Simulation summary

orthorhombic ZrSrO₃ (No. 62) by DFT (PBEsol) => V/N 13.7 Å³ per atom; vs experiment: volume 13.79 Å³/atom (diffraction)
orthorhombic Zn₃Sc₂Si (No. 69), neutral zinc monovacancy (V_Zn) (site 1 of 2), 36-site supercell, all Δμ = 0 relative to the elemental phases by rev-vdW-DF2 (remark: doubtful: it includes the strain energy of another functional's geometry) => formation energy 1.23 eV